Calculated properties

Substitutional P on the O site (3-fold site) in cubic Ca4Al6O13 (tetracalcium trialuminate) (space group I-43m) (1 in every 26 substituted) was studied in LDA, where its net spin moment of the cell equals 1 μB and its largest spin moment on one atom equals 0.838 μB.

Within r²SCAN, a neutral Ag vacancy defect (site 4 of 4) in triclinic Ag4Al3 (space group P1) (Al-rich environment, 28 atoms per supercell) is found to have a formation energy of 0.6 eV.

Within r2SCAN+rVV10, the monoclinic Pb3SSeTe (100) surface (space group C2/m) (19.5 Å thick) is found to have an ionization potential of 4.6 eV.

the tetragonal ScTi2Ga4 (101) surface (space group I4/mmm) (4.2 Å thick) was studied in BEEF-vdW, where its work function equals 4.4 eV.

monoclinic IrAlO4 (space group P2_1/c) was studied in MACE-MPA-0 (machine-learned potential), where its formation energy equals -1.8 eV per atom.

tetragonal Zr5VRu4 (space group P4/mmm) was studied in PBEsol (remark: not the ground state; doubtful), where its elastic constant C33 equals 306.7 GPa, its elastic constant C44 equals 67.34 GPa, its Poisson's ratio (Hill average) equals 0.311, its longitudinal speed of sound in a polycrystal equals 5.679 km/s, its transverse speed of sound in a polycrystal equals 2.977 km/s and its elastic Debye temperature equals 385.5 K.

Within rev-vdW-DF2, a neutral Ba vacancy in Ba2Bi2Se5 (space group P-3m1) (36-atom cell, from the pure elements) (remark: doubtful: it includes the strain energy of another functional's geometry) is found to have a formation energy of 5.8 eV.

A neutral Cu interstitial in LaCrF6 (space group Fm-3m) (32-atom cell) was studied in r²SCAN, where its largest spin moment on one atom equals 2.543 μB.

Within r²SCAN, the (10-11) face of rhombohedral ZrBr2 (zirconium dibromide) (space group R-3) (14.5 Å thick) is found to have an ionization potential of 4.8 eV.

A (001) film of ScAs (about 14 Å thick, with Ti for the outermost Sc) was studied in PBEsol, where its mean distance to the nearest neighbour equals 2.580 Å, its height between the outermost atoms equals 10.84 Å and its distance from a replaced site to the nearest atom of the rest of the film equals 2.421 Å.

A 2D form of monoclinic ordered Zr0.5Ti0.5S2 (space group P2/m) (1 layer thick) was studied in LDA, where its electron affinity equals 6.0 eV.

Substitutional Br on the I site in trigonal ZrVI6 (space group P-31m) (1 in every 18 substituted) was studied in LDA (remark: not the ground state; doubtful: the moment doesn't fit the electron count, so bands are partly filled on this k-mesh), where its net spin moment of the cell equals 8.279 μB and its largest spin moment on one atom equals 2.627 μB.

Within r²SCAN, Ta2VRh3Ni6 (space group C2/m) is found to have a net magnetic moment of 0.0 μB per atom.

The (101) surface of scheelite-type ScVO4 (space group I41/a) (8.8 Å film) was studied in PBEsol, where its calculated band gap equals 2.7 eV. As measured, bulk ScVO4 (I41/amd) has an optical gap of 3.49 eV (77 K, lowest band of the luminescence excitation spectrum).

Within HISS+SOC, the (010) surface of BaPbHgO2Br2 (space group Cm) (6.2 Å film) is found to have a calculated smallest direct gap of 4.035 eV.

A neutral Mn vacancy in RbCuMnTe2 (space group Imm2) (30-atom cell, from the pure elements) was studied in MACE-MPA-0 (machine-learned potential), where its formation energy equals -0.1 eV.

Within PBEsol, the rhombohedral Fe3GaAl (10-11) surface (space group R-3m) (4.2 Å thick) is found to have a mean distance to the nearest neighbour of 2.383 Å, a distance between the film's outermost nuclei of 3.271 Å and a shortest distance between two atoms of 2.332 Å.

Within r2SCAN+D3(BJ)-ATM, Zr substituting for Nb in Sr2InNbO6 (space group P21/c) (1 in 4) is found to have a net spin moment of the cell of 0.975 μB and a largest spin moment on one atom of 0.099 μB.

A neutral Ir-on-Ti antisite in LaTi2Ir2 (space group I4/mmm) (25-atom cell) was studied in r²SCAN, where its mean outward shift of the defect site's first shell of neighbours equals 0.139 Å and its largest shift of a host atom equals 0.141 Å.

A neutral Ni vacancy defect in cubic HfPtNi4 (space group F-43m) (24-atom supercell) was studied in rMS-RPBEl, where its density of states within about 0.4 eV of the Fermi level equals 1.050 states/eV per atom.

A 2D form of monoclinic MgBrAt (space group C2/m) (2-layer slab) was studied in HSE06+D3, where its calculated band gap equals 3.7 eV.

Within HSE06@PBE, a neutral F interstitial in alpha-B2O3 (space group P3121) (45-atom cell) is found to have a calculated widest gap near the Fermi level of 5.582 eV, a calculated gap between filled and empty levels of 2.448 eV, a net spin moment of the cell of 1 μB and a largest spin moment on one atom of 0.325 μB. Measurements on undoped B2O3 (α, hexagonal, P3121) find a band gap of 9.0 eV.

Within TPSS, the rock-salt silver chloride (001) surface (10.9 Å thick) is found to have an ionization potential of 5.5 eV. Experiment gives AgCl (Fm-3m) an ionisation energy of 6 eV (photoemission threshold).

Within r²SCAN, a neutral Li interstitial in Hg2TeBr3 (space group P21/c) (24-atom cell, from the pure elements) (remark: doubtful: it includes the strain energy of another functional's geometry) is found to have a formation energy of -1.6 eV.

cubic MgZrRhZn (space group F-43m) was studied in r2SCAN-L (remark: doubtful: it includes the strain energy of another functional's geometry), where its formation energy equals -0.5 eV per atom.

Within BEEF-vdW, Ir substituting for Mn (next to 8 Mn) in Mn3Si (space group Fm-3m) (16.7% Ir) is found to have a density of states within about 0.4 eV of the Fermi level of 0.853 states/eV per atom, a spin polarisation near the Fermi level of -5.62 %, a net spin moment of the cell of 7.952 μB and a largest spin moment on one atom of 1.853 μB.

Within r2SCAN+SOC, the tetragonal AuInTe2 (001) surface (space group I-42m) (20.7 Å thick) is found to have a surface energy of 0.1 J/m².

tetragonal ordered HfSi0.5Ge0.5O4 (space group I-4m2) was studied in SOGGA, where its mean electron effective mass equals 0.54 electron masses.

A neutral Te-on-Sn antisite (next to 5 S and 1 Te) in Sn2Pt2S7Te (space group Cm) (24-atom cell) was studied in PBEsol, where its calculated gap between filled and empty levels equals 0.140 eV.

Within LDA, the tetragonal CuIn2AsSe2 (100) surface (space group I-4m2) (4.2 Å thick) is found to have an ionization potential of 5.0 eV.

Within mBEEF, tetragonal AgPd23Cu8B4 (space group P4mm) is found to have a density of states within about 0.4 eV of the Fermi level of 0.514 states/eV per atom.

Within HSE06, a neutral O vacancy (site 3 of 3) in CaSe2O5 (space group C2/c) (32-atom cell) is found to have a mean outward shift of the defect site's first shell of neighbours of 0.071 Å and a largest shift of a host atom of 0.831 Å.